DFT results

rhombohedral Ti2CSi in #166
functional: GGA-PBEsol
D(E) averaged from about 0.2 eV below to about 0.2 eV above EF: 0.461 states/eV per atom
mean Fermi velocity ⟨vF⟩: 4.097 10⁵ m/s

rhombohedral CuCoS2 in #166
functional: WC
D(E) averaged from about 0.2 eV below to about 0.2 eV above EF: 0.592 states/eV per atom
mean Fermi velocity ⟨vF⟩: 2.850 10⁵ m/s

orthorhombic BaMnSTe in #25
functional: GGA-PBE
D(E) averaged from about 0.2 eV below to about 0.2 eV above EF: 0.106 states/eV per atom
near-EF spin polarization: -28.25 %
largest atomic spin magnetic moment: 4.405 Bohr magnetons

tetragonal lanthanum disulfide in #129, using the ErS2 cell parameters
functional: r²SCAN
D(E) averaged from about 0.2 eV below to about 0.2 eV above EF: 0.153 states/eV per atom

rock-salt ZrN in Fm-3m
functional: GGA-PBE
D(E) averaged from about 0.2 eV below to about 0.2 eV above EF: 0.335 states/eV per atom
mean Fermi velocity ⟨vF⟩: 10.20 10⁵ m/s
Voigt–Reuss–Hill shear modulus: 151.5 GPa
VRH Young's modulus: 378.1 GPa
elastic constant C11: 533.6 GPa
elastic constant C12: 107.8 GPa
expt.: shear modulus = 159 GPa (NaCl type), Young's modulus = 510 GPa (fcc), C11 = 471 GPa (295 K, neutron scattering), C12 = 88 GPa (295 K, neutron scattering)

CuGe2ZrO5 in P3m1
functional: r2SCAN+rVV10
D(E) averaged from about 0.2 eV below to about 0.2 eV above EF: 0.189 states/eV per atom

monoclinic Ni3Fe in #12, under biaxial strain of +1% in the (001) plane
functional: GGA-PBE
D(E) averaged from about 0.2 eV below to about 0.2 eV above EF: 1.250 states/eV per atom
mean Fermi velocity ⟨vF⟩: 2.470 10⁵ m/s
near-EF spin polarization: -73.86 %
largest atomic spin magnetic moment: 2.740 Bohr magnetons
energy difference ΔE with respect to the unstrained lattice: 1.877 meV/atom
average in-plane stress (tensile positive): 2.700 GPa
expt.: unstrained Fe0.25Ni0.75 (Pm-3m): ordered moment = 3.1 μB (single crystal, for Fe, 300 K, atomically ordered, neutron scattering)

tetragonal Co6PbSb in #123
functional: vdW-DF2
D(E) averaged from about 0.2 eV below to about 0.2 eV above EF: 1.653 states/eV per atom
near-EF spin polarization: -80.60 %
largest atomic spin magnetic moment: 1.074 Bohr magnetons

orthorhombic MgBi2 in #63
functional: r²SCAN
remark: doubtful
D(E) averaged from about 0.2 eV below to about 0.2 eV above EF: 0.450 states/eV per atom

trigonal Pt2Al3 in #164, under biaxial strain of -1.6% in the (0001) plane
functional: optB86b-vdW
D(E) averaged from about 0.2 eV below to about 0.2 eV above EF: 0.172 states/eV per atom
energy difference ΔE with respect to the unstrained lattice: 7.030 meV/atom
average in-plane stress (tensile positive): -4.379 GPa

hexagonal niobium nitride in #194, using the HfN cell parameters
functional: AM05
D(E) averaged from about 0.2 eV below to about 0.2 eV above EF: 0.312 states/eV per atom

hexagonal NaAgAs in #194
functional: GGA-PBE
remark: doubtful
D(E) averaged from about 0.2 eV below to about 0.2 eV above EF: 0.453 states/eV per atom

rhombohedral HfTa2NbC4 in #160
functional: r2SCAN+rVV10
D(E) averaged from about 0.2 eV below to about 0.2 eV above EF: 0.280 states/eV per atom

CuPt-ordered Ga2AsSb in #160, uniaxial strain ∥ [0001]: +3%
functional: GGA-PBEsol
remark: doubtful
D(E) averaged from about 0.2 eV below to about 0.2 eV above EF: 0.031 states/eV per atom

orthorhombic NbAlCoNi in #47, using the NbRuCoNi cell parameters
functional: GGA-PBE
D(E) averaged from about 0.2 eV below to about 0.2 eV above EF: 1.071 states/eV per atom
mean Fermi velocity ⟨vF⟩: 2.502 10⁵ m/s
largest atomic spin magnetic moment: 0.000 Bohr magnetons

Co2NiCu in I4/mmm
functional: GGA-PBE
D(E) averaged from about 0.2 eV below to about 0.2 eV above EF: 1.121 states/eV per atom
mean Fermi velocity ⟨vF⟩: 2.716 10⁵ m/s
near-EF spin polarization: -71.38 %
largest atomic spin magnetic moment: 1.661 Bohr magnetons

monoclinic Ti2NiAl5 in #3, at 4 GPa
functional: GGA-PBEsol
D(E) averaged from about 0.2 eV below to about 0.2 eV above EF: 0.594 states/eV per atom

tetragonal Ge3C in #115
functional: LAK
D(E) averaged from about 0.2 eV below to about 0.2 eV above EF: 0.044 states/eV per atom

rhombohedral CuAuTe2 in #166
functional: LDA (VWN)
D(E) averaged from about 0.2 eV below to about 0.2 eV above EF: 0.483 states/eV per atom
mean Fermi velocity ⟨vF⟩: 8.565 10⁵ m/s

rhombohedral HfZrS4 in #166, at 6 GPa
functional: GGA-PBEsol
D(E) averaged from about 0.2 eV below to about 0.2 eV above EF: 0.251 states/eV per atom

cubic Ti3AlGe in #221
functional: DFT-LDA
D(E) averaged from about 0.2 eV below to about 0.2 eV above EF: 0.975 states/eV per atom

cubic Li2PdSb in #216
functional: AM05
D(E) averaged from about 0.2 eV below to about 0.2 eV above EF: 0.307 states/eV per atom
mean Fermi velocity ⟨vF⟩: 8.164 10⁵ m/s

Li2AuSb in F-43m, +1.6% uniaxial strain along [111]
functional: GGA-PBE
D(E) averaged from about 0.2 eV below to about 0.2 eV above EF: 0.086 states/eV per atom

orthorhombic Nb2Ti2CN3 in #65
functional: GGA-PBEsol
D(E) averaged from about 0.2 eV below to about 0.2 eV above EF: 0.395 states/eV per atom